With PET-OMAD-S (machine-learned potential), we obtain for a freestanding sheet of Sn2HfS6 a formation energy of -0.79 eV/atom.
Calculations on Cd2Zn2S3Se (space group #25) with MACE-MPA-0 (machine-learned potential) yield a volume of 23.9 Å³/atom.
With DFT-HSE06, we obtain for ZnCd5S2Te4 (space group #8) a volume of 30.7 Å³/atom.
Calculations on Bi2AgS3Cl (space group #11) ((001) in-plane biaxial strain of +2%) with PBE0@PBE yield a calculated smallest direct gap of 2.444 eV.
Calculations on ordered Cd0.2Zn0.8O (space group #71) with MACE-MPA-0 (machine-learned potential) yield a volume of 10.9 Å³/atom.
Calculations on InBi (space group P4/nmm) with sX-LDA (remark: doubtful) yield a density of states within about 0.2 eV of the Fermi level of 0.138 states/eV per atom.
With SevenNet-0 (machine-learned potential), we obtain for Ga4AlBAs6 (space group P3m1) (+1% biaxial strain in the (11-20) plane) an energy relative to the unstrained cell of 1.537 meV/atom and a mean in-plane stress, positive in tension of 1.107 GPa.
With DFT-r2SCAN, we obtain for GaFeO4 (space group #109) ((001) in-plane biaxial strain of +0.8%) a lattice constant a of 6.316 Å, a lattice constant c of 5.762 Å, a density of 5.478 g/cm³, a mean distance to the nearest neighbour of 1.833 Å, a shortest distance from Ga to its first shell of neighbours of 1.939 Å and a longest distance from Ga to its first shell of neighbours of 1.956 Å.
Calculations on HfPdCuIn (space group F-43m) with DFT-r2SCAN yield a volume of 16.8 Å³/atom.
With MACE-MPA-0 (machine-learned potential), we obtain for 4H-zinc sulfide a volume of 20.2 Å³/atom. In the lab, ZnS (P63mc) shows a volume of 19.81 Å³/atom (4-layer polytype, diffraction).
With DFT-r2SCAN, we obtain for lead diselenide (space group #225) a volume of 29.5 Å³/atom.
Calculations on ordered In0.75Ga0.25P (space group #121) with DFT-HSE06 yield a volume of 24.2 Å³/atom.
Calculations on ordered GeSe0.5Te0.5 (space group #31) ((010) in-plane biaxial strain of +1.2%) with DFT (LDA) (remark: doubtful) yield a mean electron effective mass of 0.31 m_e.
With GW (G₀W₀@HSE06), we obtain for SnCdAg2STe3 (space group #8) (ordered, space group Cm, 67% unlike pairs) a calculated band gap of 0.59 eV.
Calculations on RuLaBa2O6 (space group #148) (+3% strain applied along the [0001] axis) with MGGAC yield a net magnetic moment of 0.30 μB/atom.
Calculations on CdPbSn2Se4 (space group #65) with PET-OMat-S (machine-learned potential) yield a lowest optical phonon at the zone centre (negative if imaginary) of -31.39 cm⁻¹.
With AM05, we obtain for Cd2LaAuTe4 (space group P2/m) a density of states within about 0.2 eV of the Fermi level of 0.229 states/eV per atom.
With DFT-r2SCAN, we obtain for CrCaO2 (space group #123) (in the unit cell of CaCuO2) a net magnetic moment of 0.79 μB/atom.
With DFT-r2SCAN, we obtain for CoNbSi (space group #216) a lowest optical phonon at the zone centre (negative if imaginary) of 290.0 cm⁻¹.
With r2SCAN-L, we obtain for HfNi3 (space group Pmmn) a formation energy of -0.46 eV/atom. In experiments on HfNi3 (P63/mmc), the formation enthalpy is -200 kJ/mol.
With SevenNet-l3i5 (machine-learned potential), we obtain for CaSrTeO5 (space group #8) a formation energy of -2.08 eV/atom.
With DFT-PBEsol, we obtain for AlGa5B2N8 (space group #156) a mean electron effective mass of 0.30 m_e.
Calculations on Ni2PdPtFe4 (space group #65) with DFT-PBEsol yield a density of states within about 0.2 eV of the Fermi level of 0.613 states/eV per atom, a spin polarisation near the Fermi level of -46.44 %, a largest spin moment on one atom of 2.698 μB, an orbital moment of the most magnetic element of 0.051 μB, a shear modulus (Hill average) of 96.47 GPa and a Young's modulus (Hill average) of 251.9 GPa.
With r2SCANh, we obtain for CdZnSi2As4 (space group #82) a calculated band gap of 1.85 eV.